{"compound": "ZnAl", "space_group": "R-3m", "system": "biaxially strained by +2% in the (0001) plane", "method": "PBE+D3", "DOS within ~0.2 eV of EF [states/eV per atom]": 0.301, "avg. Fermi velocity vF [10⁵ m/s]": 14.47, "mean in-plane stress σ∥ (positive = tensile) [GPa]": 2.153}
{"compound": "ordered Sc0.8Al0.2N", "space_group": "R-3m", "system": "biaxially strained by +1% in the (0001) plane", "method": "PBE", "E_strain [meV/atom]": 3.092, "mean in-plane stress σ∥ (positive = tensile) [GPa]": 4.715}
{"compound": "ordered Sn0.25Si0.75", "space_group": "P21/m", "method": "PBEsol", "crystallographic density Dx [g/cm^3]": 3.676, "⟨dNN⟩ [angstrom]": 2.415, "cell parameter a [angstrom]": 6.643, "b [angstrom]": 3.901, "unit cell dimension c [angstrom]": 7.076, "angle β between the conventional lattice vectors a and c [deg]": 90.27}
{"compound": "Ni4AgCuSn2", "space_group": "P4/mmm", "system": "biaxially strained by -3% in the (100) plane", "method": "PBE", "volume per atom [Å^3/atom]": 13.7}
{"compound": "InCl", "system": "sheet", "method": "revPBE", "average in-plane Young's modulus Y2D [N/m]": 9.65}
{"compound": "Ni2Ge", "space_group": "P63/mmc", "system": "P = 5 GPa", "method": "r2SCAN", "DOS within ~0.2 eV of EF [states/eV per atom]": 0.569}
{"compound": "Ca4BiI5", "space_group": "I4/mmm", "method": "revPBE+D3(BJ)", "theoretical band gap Eg [eV]": 1.74}
{"compound": "GaAlNP", "space_group": "Pmm2", "method": "PET-MAD-S 1.6 (machine-learned potential)", "volume per atom [Å^3/atom]": 15.1}
{"compound": "TaWCr2P4", "space_group": "Amm2", "system": "sheared by +2.25% between the [100] and [010] axes", "method": "PBEsol", "DOS within ~0.2 eV of EF [states/eV per atom]": 0.445, "E_strain [meV/atom]": 4.155, "shear component of the stress tensor [GPa]": 4.387}
{"compound": "Ba5Fe2Cr3O14", "space_group": "Cm", "method": "PBE+U", "volume per atom [Å^3/atom]": 14.7}
{"compound": "ScAlO3", "space_group": "R3c", "system": "P = 2.5 GPa", "method": "PBEsol", "cell parameter a [angstrom]": 5.057, "unit cell dimension c [angstrom]": 13.11, "crystallographic density Dx [g/cm^3]": 4.116, "⟨dNN⟩ [angstrom]": 1.910, "shortest Sc nearest-neighbour distance [angstrom]": 2.047, "longest Sc–X distance (X = first-shell neighbor) [angstrom]": 2.185, "experimental value": "ScAlO3 (perovskite, Pnma) at ambient pressure: density = 4.28 g/cm³"}
{"compound": "AgMnF4", "space_group": "Pbcn", "method": "r2SCAN", "highest spin moment of any atom [Bohr magnetons]": 3.820}
{"compound": "ordered Cd0.5Zn0.5O", "space_group": "R3m", "system": "(10-10) biaxial strain, ε∥ = +3%, ε⊥ = 0", "method": "PBE", "⟨dNN⟩ [angstrom]": 2.078, "shortest Zn nearest-neighbour distance [angstrom]": 2.003, "longest Zn–X distance (X = first-shell neighbor) [angstrom]": 2.118}
{"compound": "Sc2In2AlN5", "space_group": "R3m", "system": "biaxially strained by +2.4% in the (0001) plane", "method": "PET-OMat-S (machine-learned potential)", "volume per atom [Å^3/atom]": 11.9}
{"compound": "BiSbTe3", "space_group": "Cm", "method": "PBE+D3(BJ)", "crystallographic density Dx [g/cm^3]": 7.264, "⟨dNN⟩ [angstrom]": 3.062}
{"compound": "Mo2PtCo", "space_group": "P3m1", "method": "r2SCAN", "formation energy [eV per atom]": 0.13}
{"compound": "CoNiF4", "space_group": "Cmmm", "method": "PBE", "remark": "doubtful: the run may have ended in a false, metastable or unconverged electronic or spin state", "highest spin moment of any atom [Bohr magnetons]": 2.601}
{"compound": "ordered Ge0.5Si0.5O2", "space_group": "I-4m2", "method": "r2SCAN", "theoretical band gap Eg [eV]": 4.28}
{"compound": "VReSe2S2", "system": "sheet, uniaxial strain of -0.5% in the sheet plane, transverse to the shortest primitive vector", "method": "r2SCAN", "remark": "doubtful", "ionization potential [eV]": 5.53}
{"compound": "Ti5ZrN6", "space_group": "P-3m1", "method": "PBE", "DOS within ~0.4 eV of EF [states/eV per atom]": 0.422}
{"compound": "CdCu5", "space_group": "P6/mmm", "method": "r2SCAN", "DOS within ~0.2 eV of EF [states/eV per atom]": 0.323}
{"compound": "ordered ZnS0.5Te0.5", "space_group": "P-4m2", "system": "biaxially strained by -2% in the (001) plane", "method": "Stillinger-Weber (force field)", "volume per atom [Å^3/atom]": 23.9}
{"compound": "rock salt InN", "space_group": "Fm-3m", "method": "PBE", "longitudinal sound speed in the polycrystalline material [km s⁻¹]": 5.908, "transverse acoustic velocity vT in polycrystalline form [km s⁻¹]": 3.407, "θD from elastic constants [K]": 478.4, "experimental value": "InN (wurtzite, P63mc): Debye temperature = 660 K (calorimetric, calorimetry)"}
{"compound": "CrPC", "space_group": "R-3m", "method": "rev-vdW-DF2", "cell parameter a [angstrom]": 2.633, "unit cell dimension c [angstrom]": 32.64, "crystallographic density Dx [g/cm^3]": 4.829, "⟨dNN⟩ [angstrom]": 2.062}
{"compound": "CoB", "space_group": "P63/mmc", "method": "PBEsol", "volume per atom [Å^3/atom]": 7.9, "experimental value": "CoB (Pnma): volume = 7.86 Å³/atom (diffraction)"}
{"compound": "Fe3Co2Mn", "space_group": "P-3m1", "system": "biaxially strained by +1% in the (0001) plane", "method": "PBEsol", "cell parameter a [angstrom]": 3.993, "unit cell dimension c [angstrom]": 4.812, "crystallographic density Dx [g/cm^3]": 8.504, "⟨dNN⟩ [angstrom]": 2.403, "shortest Co nearest-neighbour distance [angstrom]": 2.402, "longest Co–X distance (X = first-shell neighbor) [angstrom]": 2.442}
{"compound": "Pb2AlSbO6", "space_group": "P4/mmm", "method": "MACE-MPA-0 (machine-learned potential)", "softest optical mode frequency at q = 0 (negative if unstable) [1/cm]": -26.17}
{"compound": "ordered Sc0.5In0.5N", "space_group": "P3m1", "method": "GW (G0W0 from PBE)", "theoretical Eg (direct) [eV]": 2.043}
{"compound": "CoCuIn", "space_group": "P3m1", "system": "-1% biaxial strain in the (0001) plane", "method": "PBE", "DOS within ~0.2 eV of EF [states/eV per atom]": 0.730}
{"compound": "La2Pt3Pd3", "space_group": "P-4m2", "system": "(100) biaxial strain, ε∥ = +2%, ε⊥ = 0", "method": "PBEsol", "E_strain [meV/atom]": 13.89, "mean in-plane stress σ∥ (positive = tensile) [GPa]": 5.733}
{"compound": "Tl3NbS2Se2", "space_group": "Fmm2", "system": "biaxially strained by -3.6% in the (001) plane", "method": "PBEsol", "volume per atom [Å^3/atom]": 27.0}
{"compound": "α-Sn", "space_group": "Fd-3m", "method": "PBE+D3", "volume per atom [Å^3/atom]": 36.2, "experimental value": "volume = 34.19 Å³/atom (diffraction)"}